At the PBEsol level, the (010) surface of PdCuSn2 in Pnnm (7.0 Å film) shows a mean nearest-neighbour distance of 2.595 Å, a height difference between the highest and lowest nuclei in the film of 5.284 Å and a shortest interatomic contact of 2.584 Å.
At the r2SCAN+rVV10 level, neutral V_W in WMoS₄ in P6̄m2 (24-atom supercell, referenced to the pure elements) (remark: doubtful: it includes the strain energy of another functional's geometry) shows a ΔEf of 6.5 eV.
According to PBE, a (110) slab of anatase-type ZrO₂ (5.7 Å thin film) has a surface formation energy of 1.3 J/m^2. Experimentally, ZrO2 (phase not stated) has a mean surface energy of 0.6 J/m².
According to LDA, MoSeTe in P6₃mc (remark: without LO-TO splitting) has a top zone-centre optical mode of 325 cm^-1.
At the r2SCAN+D3(BJ) level, a 2D sheet of NbS₂Br₂ in P1̄ (1 ML) shows a cleaving energy of 0.3 J/m^2.
According to HSE06, a 2D sheet of TlGaSeTe in P3m1 (2 monolayers) has a calculated Eg^dir of 1.346 eV.
According to PBE, CdSnSiGeO₇ in P1 has an excess enthalpy over a mechanical mixture of C2 CdSnGe₂O₇ and C2 CdSnSi₂O₇ of 2.185 meV per atom.
According to r2SCAN+D3(BJ), InSbSTe₂ in R3m has a lattice constant a of 4.134 Å and a c-axis length of 29.25 Å.
At the LDA level, Al_Zn in InGaZnO₄ in R3m (substituted fraction x = 1/4) (remark: doubtful: it includes the strain energy of another functional's geometry) shows a substitution energy of -2.8 eV.
According to PBE, neutral V_Y (site 1 of 2) in Y₂Ga₂AlInN₆ in P1 (supercell size: 36 atoms) has a calculated largest energy gap near the Fermi level of 1.429 eV and a calculated energy gap between occupied and unoccupied states of 0.095 eV.
At the r2SCAN level, neutral Na_As in NaMnAs in P4/nmm (supercell size: 24 atoms) shows a net spin magnetization integrated over the cell of 0.000 μ_B and a max. atomic spin moment ms of 3.903 μ_B.
At the LDA level, neutral V_O in ScAlO₃ in R3̄ (40-atom supercell, referenced to the pure elements) shows a ΔEf of 7.4 eV.
At the r2SCAN level, a (101̄0) slab of Cd₃MgZn₂O₆ in P31m (10.1 Å thin film) shows a conduction band minimum below the vacuum level of 4.6 eV.
At the MACE-MPA-0+D3(BJ) (machine-learned potential) level, In₄Se₃S in Cm shows a modulus of rigidity (Hill average) of 15.80 GPa, a Hill Young's modulus EH of 39.88 GPa and a Poisson's ratio νH in the Hill approximation of 0.262.
According to PET-MAD-S 1.6+D3(BJ) (machine-learned potential), a 2D sheet of BiSbSeTe₂ in C2/m (2 monolayers) has a cleaving energy of 0.3 J/m^2.
At the PBEsol level, PtNi₃Si₄ in Pmc2₁ shows an electronic DOS in a window of about ±0.4 eV centered on the Fermi energy of 0.277 states/eV per atom.
At the PBE level, a neutral B interstitial in HfTiB2 in P21/m (32-atom cell, from the pure elements) shows a ΔEf of 0.8 eV.
According to PBEsol, ZnSiN₂ in R3m has a lattice constant a of 3.059 Å and a c-axis length of 15.49 Å.
At the PBEsol level, neutral V_N (next to 3 Mo and 1 W) in WMoN₂ in P3m1 (supercell size: 36 atoms) shows an electronic DOS in a window of about ±0.4 eV centered on the Fermi energy of 0.665 states/eV per atom.
At the HSE06@PBE level, a (100) slab of monoclinic InGaO₃ (12.9 Å thin film) (remark: doubtful: differences from other cells or methods may come from unequal k-meshes, smearings or other settings) shows a calculated energy gap of 3.2 eV. As measured, bulk InGaO3 (β-Ga2O3 type, C2/m) has a band gap of 3.3 eV (approximate).
At the WC level, rocksalt PbSe in Fm3̄m shows a volume of 29 Å3/atom. Experiment gives PbSe (Fm-3m) a volume of 28.71 Å³/atom (diffraction).
According to r2SCAN, Li₂CO₃ in C2/m (remark: doubtful: it includes the strain energy of another functional's geometry) has an E_form of -1.9 eV/atom. As measured, Li2CO3 (C2/c) has a formation enthalpy of -1215.9 kJ/mol, or -2.1003 eV/atom (298 K).
At the r2SCAN+D3(BJ)-ATM level, SbI₃ClF₇ in P1 shows an excess enthalpy over a mechanical mixture of P1̄ SbI₃Cl₈ and P1̄ SbI₃F₈ of 20.84 meV per atom.
According to RPBE, Li_Cd in CdAl₂O₄ in I4₁/amd (substituted fraction x = 1/4) (remark: doubtful: it includes the strain energy of another functional's geometry) has a substitution energy of -0.2 eV.
At the PBE level, the (110) surface of ZnO in F-43m (6.5 Å film) shows a surface formation energy of 0.9 J/m^2.
According to PBEsol, a (100) slab of Co₂Sb in P4/nmm (5.6 Å thin film) has an E_vac − EF of 4.6 eV.
At the PBE+D3 level, a (112̄0) slab of Na₃Li₃Sb₂ in P3m1 (10.1 Å thin film) shows a valence band maximum below the vacuum level of 3.4 eV.
According to r2SCAN, IrPtAu2 in P-6m2 has an E_form of 0.3 eV/atom.
According to PBEsol, Cu_Fe in Fe in Fm3̄m (substituted fraction x = 1/27) (remark: doubtful: the cells may be in different spin or electronic states, so their differences needn't come from the stated change) has a substitution energy of 0.5 eV.
At the PBEsol level, a (010) slab of Ge₂N₂O in Cmc2₁ (5.8 Å thin film) shows a conduction band minimum below the vacuum level of 4.8 eV.
At the PBEsol level, the (11-20) surface of WP in P-6m2 (11.3 Å film) shows a surface formation energy of 2.6 J/m^2.
According to HSE06@PBE, the (100) surface of matlockite-type BaFI in P4/nmm (9.2 Å film) has a conduction band minimum below the vacuum level of 1.3 eV.